r²SCAN+SOC run on Au3Mg (space group #139) finished: atomic volume = 17.1 Å3/atom; vs expt.: Au3Mg (Cmcm): volume = 16.92 Å³/atom (diffraction)
TASK run on Mo2O8Zr (space group #12) finished: directionally averaged hole effective mass (harmonic mean) = 2.472 m₀
BEEF-vdW run on MgZrRuRh (space group P4/nmm) finished: near-Fermi-level density of states (DOS, window half-width ≈ 0.4 eV) = 0.443 states/eV per atom
PBEsol run on Mn4PdNi (space group Amm2) finished: formation energy from the elements = 0.02 eV/atom